CdIn2SiAs4 [I-42m, tetragonal]; r2SCAN+rVV10; volume: 25.9 A^3/atom
PtNiGeSi [Pmm2], at 5 GPa; SevenNet-0 (machine-learned potential); volume: 13.6 A^3/atom
CaGe3S4 [Pm, monoclinic], biaxially strained by +2.4% in the (010) plane; rVV10; volume: 23.2 A^3/atom
LaAlGe2 [P-3m1, trigonal]; PET-MAD-S 1.6 (machine-learned potential); volume: 22.9 A^3/atom
SO2 [P1, triclinic], under 1 GPa; r2SCAN+D3(BJ); volume: 16.3 A^3/atom [experiment: SO2 (Aea2) at ambient pressure: volume 18.45 Å³/atom (143 K, diffraction)]
SrZn2GeSi [I4mm, tetragonal]; r2SCAN; volume: 19.6 A^3/atom
Pt2SO [Fmmm, orthorhombic]; r2SCAN; volume: 15.6 A^3/atom
SOCl2 [P21/m, monoclinic], under 2 GPa; rVV10; volume: 20.8 A^3/atom
Cu3N [P6322, hexagonal]; SG4; volume: 10.7 A^3/atom [experiment: Cu3N (Pm-3m): volume 13.87 Å³/atom (diffraction)]
Cu2ZnSnSe4 [I-42m, tetragonal], biaxially strained by +2% in the (110) plane; LDA; volume: 22.5 A^3/atom [experiment: unstrained Cu2ZnSnSe4 (I-42m): volume 22.93 Å³/atom (diffraction)]
BeHgMg2S4 [R3m, rhombohedral]; MACE-MPA-0 (machine-learned potential); volume: 21.9 A^3/atom
RbCaSbI6 [P312, trigonal]; PBEsol; volume: 46.8 A^3/atom